GaAlN₂ [R3m], 3 GPa by PBEsol => cell parameter a 3.123 Å, lattice constant c 15.29 Å, calculated density 4.812 g/cm^3, mean nearest-neighbour (NN) spacing 1.896 Å, min. Al–1NN distance 1.879 Å, distance from Al to its farthest first-shell neighbor 1.898 Å
TiSiC₂ [R3m] by PBEsol => cell parameter a 3.168 Å, lattice constant c 15.98 Å, calculated density 3.583 g/cm^3, mean nearest-neighbour (NN) spacing 1.927 Å
α-anhydrous beryllium sulfate, biaxially strained by -1% in the (001) plane by PBEsol => cell parameter a 4.482 Å, lattice constant c 6.969 Å, calculated density 2.492 g/cm^3, mean nearest-neighbour (NN) spacing 1.505 Å, min. Be–1NN distance 1.622 Å, distance from Be to its farthest first-shell neighbor 1.622 Å [experiment: unstrained BeSO4 (tetragonal, I-4): a = 4.493, c = 6.894 Å, density = 2.443 g/cm³]
L11 PtCu, 3 GPa by r2SCAN => cell parameter a 2.704 Å, lattice constant c 12.76 Å, calculated density 15.95 g/cm^3, mean nearest-neighbour (NN) spacing 2.638 Å, min. Cu–1NN distance 2.638 Å, distance from Cu to its farthest first-shell neighbor 2.704 Å [experiment: PtCu (L1_1 (rhombohedral, ordered), R-3m) at ambient pressure: a = 2.7, c = 12.9 Å; PtCu (hongshiite, R-3m) at ambient pressure: density = 15.75 g/cm³]
HgZnSSe [R3m] by PBEsol => cell parameter a 4.028 Å, lattice constant c 20.27 Å, calculated density 6.593 g/cm^3, mean nearest-neighbour (NN) spacing 2.439 Å
YZn5 [P6/mmm] by PBEsol => cell parameter a 5.223 Å, lattice constant c 4.126 Å, calculated density 7.083 g/cm^3, mean nearest-neighbour (NN) spacing 2.632 Å [experiment: a = 5.185, c = 4.382 Å (diffraction)]
alpha-yttrium dicarbide by PBEsol => cell parameter a 3.624 Å, lattice constant c 6.150 Å, calculated density 4.644 g/cm^3, mean nearest-neighbour (NN) spacing 1.675 Å [experiment: a = 3.664, c = 6.169 Å (CaC2 type, 297 K, neutron diffraction), density = 4.58 g/cm³ (X-ray density)]
CuPt-type InGaP₂ by PBEsol => cell parameter a 3.999 Å, lattice constant c 19.68 Å, calculated density 4.506 g/cm^3, mean nearest-neighbour (NN) spacing 2.402 Å
BaAlGeH [P3m1] by PBEsol => cell parameter a 4.330 Å, lattice constant c 5.100 Å, calculated density 4.771 g/cm^3, mean nearest-neighbour (NN) spacing 2.148 Å, min. Al–1NN distance 1.741 Å, distance from Al to its farthest first-shell neighbor 1.741 Å [experiment: a = 4.345, c = 5.216 Å (300 K, diffraction)]
tetragonal lanthanum carbide [I4/mmm] by PBEsol => cell parameter a 3.891 Å, lattice constant c 6.529 Å, calculated density 5.473 g/cm^3, mean nearest-neighbour (NN) spacing 1.735 Å, min. C–1NN distance 1.294 Å, distance from C to its farthest first-shell neighbor 1.294 Å [experiment: a = 3.93, c = 6.56 Å (C11), density = 5.35 g/cm³ (293 K)]
zincite (zinc monoxide), biaxially strained by -2.25% in the (0001) plane by PBEsol => cell parameter a 3.159 Å, lattice constant c 5.333 Å, calculated density 5.865 g/cm^3, mean nearest-neighbour (NN) spacing 1.956 Å, min. O–1NN distance 1.956 Å, distance from O to its farthest first-shell neighbor 1.958 Å [experiment: unstrained ZnO (P63mc): a = 3.25, c = 5.206 Å; unstrained ZnO (zincite, P63mc): density = 5.68 g/cm³ (specific gravity)]
zinc-blende beryllium telluride by PBEsol => cell parameter a 5.605 Å, calculated density 5.153 g/cm^3, mean nearest-neighbour (NN) spacing 2.427 Å [experiment: a = 5.59 Å (zincblende), density = 5.09 g/cm³ (zincblende, calculated (X-ray) density)]
half-Heusler ScNiSb [F-43m], at 5 GPa by PBEsol => cell parameter a 5.956 Å, calculated density 7.085 g/cm^3, mean nearest-neighbour (NN) spacing 2.579 Å, min. Ni–1NN distance 2.579 Å, distance from Ni to its farthest first-shell neighbor 2.579 Å, ΔV/V_0 -3.897 % [experiment: ScNiSb (MgAgAs type (half-Heusler), F-43m) at ambient pressure: a = 6.065 Å]
WMo₃ [P2/m] by PBEsol => cell parameter a 2.716 Å, b-axis lattice constant 4.434 Å, lattice constant c 5.203 Å, calculated density 12.70 g/cm^3, mean nearest-neighbour (NN) spacing 2.714 Å, lattice angle β of the conventional cell 100.1 °
germanium-I, 2 GPa by PBEsol => cell parameter a 5.619 Å, calculated density 5.439 g/cm^3, mean nearest-neighbour (NN) spacing 2.433 Å, min. Ge–1NN distance 2.433 Å, distance from Ge to its farthest first-shell neighbor 2.433 Å, ΔV/V_0 -2.749 % [experiment: Ge (cubic, Fd-3m) at ambient pressure: a = 5.658 Å; Ge (diamond cubic, Fd-3m) at ambient pressure: density = 5.36 g/cm³]
HfSiC2 [P3m1], +1.6% biaxial strain in the (0001) plane by PBEsol => cell parameter a 3.419 Å, lattice constant c 5.220 Å, calculated density 7.248 g/cm^3, mean nearest-neighbour (NN) spacing 1.951 Å, min. C–1NN distance 1.845 Å, distance from C to its farthest first-shell neighbor 2.233 Å
AlB2-type hafnium diboride by PBEsol => cell parameter a 3.126 Å, lattice constant c 3.449 Å, calculated density 11.38 g/cm^3, mean nearest-neighbour (NN) spacing 2.035 Å, mean Hf–neighbor distance (12 nearest neighbors) 2.496 Å [experiment: a = 3.141 Å (hexagonal), density = 11.2 g/cm³ (hexagonal, theoretical density)]
hcp Y [P63/mmc], +1.5% biaxial strain in the (11-20) plane by PBEsol => cell parameter a 3.630 Å, lattice constant c 5.681 Å, calculated density 4.610 g/cm^3, mean nearest-neighbour (NN) spacing 3.521 Å, min. Y–1NN distance 3.521 Å, distance from Y to its farthest first-shell neighbor 3.630 Å [experiment: unstrained Y (P63/mmc): density = 4.457 g/cm³ (given as specific gravity); unstrained Y (hcp, P63/mmc): a = 3.65, c = 5.73 Å (298 K)]
hcp elemental magnesium [P6₃/mmc] by PBEsol => cell parameter a 3.169 Å, lattice constant c 5.171 Å, calculated density 1.795 g/cm^3, mean nearest-neighbour (NN) spacing 3.167 Å [experiment: a = 3.209, c = 5.21 Å (298 K), density = 1.7 g/cm³ (hcp, 293 K)]
periclase (magnesium monoxide) by PBEsol => cell parameter a 4.210 Å, calculated density 3.588 g/cm^3, mean nearest-neighbour (NN) spacing 2.105 Å [experiment: a = 4.211 Å (periclase, powder, from sulfate calcined at 1200-1500 C, 30 nm crystallites), density = 3.58 g/cm³ (magnesia)]
B1 strontium monoxide, 12 GPa by PBEsol => cell parameter a 4.963 Å, calculated density 5.629 g/cm^3, mean nearest-neighbour (NN) spacing 2.482 Å, min. O–1NN distance 2.482 Å, distance from O to its farthest first-shell neighbor 2.482 Å, ΔV/V_0 -9.650 % [experiment: SrO (rock salt, Fm-3m) at ambient pressure: a = 5.15 Å; SrO (rock-salt, Fm-3m) at ambient pressure: density = 5.1 g/cm³]
WMoCuAl₅ [P4/mmm] by PBEsol => cell parameter a 3.753 Å, lattice constant c 8.176 Å, calculated density 6.895 g/cm^3, mean nearest-neighbour (NN) spacing 2.654 Å
CdCl2-type CdBr2 [R-3m], -1.2% biaxial strain in the (0001) plane by rev-vdW-DF2 => cell parameter a 3.960 Å, lattice constant c 19.04 Å, calculated density 5.245 g/cm^3, mean nearest-neighbour (NN) spacing 2.793 Å, min. Cd–1NN distance 2.793 Å, distance from Cd to its farthest first-shell neighbor 2.793 Å [experiment: unstrained CdBr2 (R-3m): a = 3.95 Å, density = 5192 kg/m³ (298 K)]
CsCl-type rhodium aluminide by PBEsol => cell parameter a 2.972 Å, calculated density 8.215 g/cm^3, mean nearest-neighbour (NN) spacing 2.574 Å, mean Rh–neighbor distance (8 nearest neighbors) 2.574 Å [experiment: a = 2.981 Å (B2), density = 8.1 g/cm³ (X-ray)]